DFT results

Crystal  Symmetry  System  measured  Method  Remark  Result
Cs1 Hg1 N3 O6  R3, #146  -  -  MACE-MPA-0 (machine-learned potential)  -  elastic stiffness coefficient c$_{11}$ 13.11 GPa; elastic stiffness coefficient c$_{12}$ 9.10 GPa; elastic stiffness coefficient c$_{13}$ 5.52 GPa; elastic stiffness coefficient c$_{33}$ 20.57 GPa; elastic stiffness coefficient c$_{44}$ -8.14 GPa
CH5NSe2  Pc  at 4 GPa  -  r²SCAN+D3(BJ)  -  volume per atom 11.7 Å3/atom
NiAs-type PtBi  P63/mmc  -  -  PBEsol  -  elastic stiffness coefficient c$_{13}$ 87.20 GPa; elastic stiffness coefficient c$_{33}$ 232.7 GPa; elastic stiffness coefficient c$_{44}$ 34.49 GPa; Poisson's ratio from the Hill-averaged bulk and shear moduli 0.373; v$_L$ (polycrystal) 3.369 km/s; isotropic aggregate V$_S$ 1.518 km/s
SrV2O4  Cmcm  on the lattice of CaV2O4  -  r²SCAN  -  elastic-constant Debye temperature T$_D$ 738.5 K
As2 Cd1  I4$_1$22, #98  -  -  LDA  -  photon energy at which the absorption coefficient reaches 10 μm⁻¹ 1.430 eV; reflectance at 589 nm 50.78 %; index of refraction at 589 nm 4.977; extinction coefficient κ (λ = 589 nm) 2.173; index of refraction at 193 nm 1.116; extinction coefficient κ (λ = 193 nm) 2.233
C$_4$H$_5$NO$_4$Se  P$\bar{1}$, #2  -  -  HSE06+D3(BJ)  -  theoretical minimum direct band gap 4.773 eV
PtV2SnS8  P2/m  -  -  rVV10  -  average Pt-site bond length (6 nearest neighbors) 2.443 Å
NiAs-type MgTe  P63/mmc  +4.5% biaxial strain in the (0001) plane  unstrained MgTe (F-43m): band gap 3.6 eV  r²SCAN  -  theoretical band gap E$_g$ 1.09 eV
Li3 O4 U1  Cmmm, #65  -  -  HSE06  -  theoretical band gap E$_g$ 3.09 eV
davemaoite (CaSiO$_3$)  Pm$\bar{3}$m, #221  under 9 GPa  -  HSE06  -  theoretical band gap E$_g$ 6.40 eV
Hf2 S1  P6$_3$/mmc, #194  -1.6% uniaxial deformation along [1$\bar{1}$00]  unstrained Hf2 S1 (P63/mmc): a = 3.37, c = 11.79 Å (X-ray diffraction), density 11 g/cm³ (x-ray)  r²SCAN  -  lattice constant a 3.346 Å; unit-cell parameter c 11.78 Å; density 11.19 g/cm3; average nearest-neighbor distance 2.617 Å; shortest S–neighbor distance in the first coordination shell 2.617 Å; longest S bond length in the first coordination shell 2.628 Å
K1 Nb1 O6 Ti2  C2/m, #12  -  -  MS2  doubtful: it includes the strain energy of another functional's geometry  heat of formation -2.75 eV atom⁻¹
Ba1 Fe1 Lu1 O6 Sr1  F$\bar{4}$3m, #216  -  -  MACE-MPA-0 (machine-learned potential)  -  v$_L$ (polycrystal) 5.531 km/s; isotropic aggregate V$_S$ 3.052 km/s; elastic-constant Debye temperature T$_D$ 423.0 K
Cl6 Mg1 Mn1  P312, #149  -  -  PBEsol  -  net magnetic moment μ 0.38 μB per atom
Al2 Co1  I4/mmm, #139  at the lattice parameters of RuAl$_2$  -  r²SCAN  -  net magnetic moment μ 0.33 μB per atom
Cd2 Se3 Te2 Zn3  R3m, #160  -  -  r²SCAN  -  volume per atom 27.5 Å3/atom